First-principles data

## Ga₄TeSe₂S (R3m), +3% biaxial strain in the (0001) plane
PBE+D3(BJ) results
energy difference ΔE with respect to the unstrained lattice: 12.88 meV atom⁻¹
⟨σ∥⟩ (tension positive): 2.747 GPa

## HfTiO4 (Pmmm), +1.5% uniaxial strain along [010], other dimensions held
DFT (PBE) results
hole effective mass mh* harmonically averaged over directions: 2.497 m_e
energy difference ΔE with respect to the unstrained lattice: 3.151 meV atom⁻¹
uniaxial stress (tension positive): 6.041 GPa

## CrNiAs (P6̄2m)
DFT (PBEsol) results
volume per atom: 12.8 A^3/atom
measured: volume 13.09 Å³/atom (diffraction)

## 10H-SiC (P3m1), -3.6% uniaxial strain along [0001]
DFT (PBEsol) results
energy difference ΔE with respect to the unstrained lattice: 24.07 meV atom⁻¹
uniaxial stress (tension positive): -20.10 GPa

## Ba3Pb3V4S16 (C2/m)
DFT (PBEsol) results
remark: doubtful
hole effective mass mh* harmonically averaged over directions: 1.471 m_e

## lithium antimonide (Fm3̄m)
PBE+D3 results
volume per atom: 16.6 A^3/atom
measured: volume 17.75 Å³/atom (diffraction)

## SnPtS₂Se₂ (C2/m)
LDA (VWN) results
average DOS within approximately ±0.2 eV of the Fermi level: 0.071 states/eV per atom

## Li₂SbTaO₆ (R3)
DFT (PBEsol) results
hole effective mass mh* harmonically averaged over directions: 3.890 m_e

## cubic vanadium monoxide
DFT (r2SCAN) results
average DOS within approximately ±0.4 eV of the Fermi level: 0.227 states/eV per atom
largest atomic spin magnetic moment: 2.431 Bohr magnetons

## AgInAsCl (I2₁2₁2₁), +1% biaxial strain in the (001) plane
DFT (PBE) results
volume per atom: 30.1 A^3/atom

## Sr4HgCdGe2 (R-3m)
DFT (PBEsol) results
a-axis lattice constant: 5.461 Å
c-axis lattice parameter: 26.76 Å
ρ_calc: 5.830 g cm⁻³
average nearest-neighbor distance: 3.332 Å
minimum distance from Ge to its nearest neighbors: 3.330 Å
longest Ge bond length in the first coordination shell: 3.360 Å

## K₂CdZnSb₂ (P6̄m2)
PET-MAD-S 1.6 (machine-learned potential) results
GH: 18.38 GPa
VRH Young's modulus: 44.28 GPa
C11: 80.66 GPa
C12: 23.59 GPa
C13: 9.55 GPa
C33: 23.35 GPa